DFT results

Task: estimate the r²SCAN+rVV10 result for orthorhombic ZnRuF7 in Imma.
Answer: average volume per atom 14.1 Å³ per atom

Q: What does r²SCAN+rVV10 give for monoclinic SnSiF in C2/m?
A: The average volume per atom is 21.1 Å³ per atom.

Task: estimate the r²SCAN+rVV10 result for triclinic WSb2Se5 in P1.
Answer: average volume per atom 26.9 Å³ per atom

Task: estimate the r2SCAN meta-GGA result for VRh in Pm-3m.
Answer: average volume per atom 13.9 Å³ per atom
In experiments on VRh (P4/mmm), the volume is 13.58 Å³/atom (diffraction).

Q: What does r2SCAN meta-GGA give for NiCuSi2 in Cmcm?
A: The average volume per atom is 12.7 Å³ per atom.

Q: What does r²SCAN+U give for rhombohedral NiIn3O6 in R-3?
A: The average volume per atom is 12.1 Å³ per atom.

Task: estimate the r²SCAN+U result for triclinic Cu2NiWO5 in P-1.
Answer: average volume per atom 13.7 Å³ per atom

Task: estimate the r2SCAN meta-GGA result for CaAuGaO4 in C2/c.
Answer: average volume per atom 13.2 Å³ per atom

Task: estimate the r²SCAN+rVV10 result for orthorhombic RuWO4N in Pccn.
Answer: average volume per atom 10.8 Å³ per atom

Q: What does r²SCAN+rVV10 give for orthorhombic InHfSbS5 in Pnma?
A: The average volume per atom is 23.8 Å³ per atom.

Task: estimate the r2SCAN meta-GGA result for orthorhombic TaPd2Ge3 in Pmn21.
Answer: average volume per atom 16.8 Å³ per atom

Task: estimate the r2SCAN meta-GGA result for monoclinic Ba3Cu2Ga in C2/m.
Answer: average volume per atom 37.9 Å³ per atom

Q: What does r2SCAN meta-GGA give for triclinic MoSi3 in P-1?
A: The average volume per atom is 15.1 Å³ per atom.

Q: What does r2SCAN meta-GGA give for Y2Cu5Bi in Pmm2 (no spin)?
A: The average volume per atom is 18.7 Å³ per atom.

Task: estimate the HSE06 hybrid DFT result for monoclinic KLiLa5MoTc4O18 in P21.
Answer: average volume per atom 12.6 Å³ per atom

Task: estimate the r2SCAN meta-GGA result for trigonal In4W2CON6 in P31.
Answer: average volume per atom 16.7 Å³ per atom

Task: estimate the r²SCAN+rVV10 result for RhOSe in P-3.
Answer: average volume per atom 15.8 Å³ per atom

Task: estimate the r2SCAN meta-GGA result for rhombohedral Be6ZnC2N2 in R-3m.
Answer: average volume per atom 7.2 Å³ per atom

Q: What does r²SCAN+rVV10 give for triclinic Ga2O2(SeO3) in P-1?
A: The average volume per atom is 11.8 Å³ per atom.

Task: estimate the r²SCAN+rVV10 result for triclinic Ge5C2F2 in P-1.
Answer: average volume per atom 17.4 Å³ per atom

Task: estimate the r²SCAN+rVV10 result for tetragonal Ir3Pt2P2 in P4/nmm.
Answer: average volume per atom 14.9 Å³ per atom

Q: What does r2SCAN meta-GGA give for monoclinic SrCa2In2N4 in P21/m?
A: The average volume per atom is 16.9 Å³ per atom.

Q: What does r²SCAN+U give for trigonal CoInO3 in P31c (ISPIN = 1)?
A: The average volume per atom is 10.6 Å³ per atom.

Task: estimate the r²SCAN+U result for monoclinic Ni2NbO5 in P2/c.
Answer: average volume per atom 10.6 Å³ per atom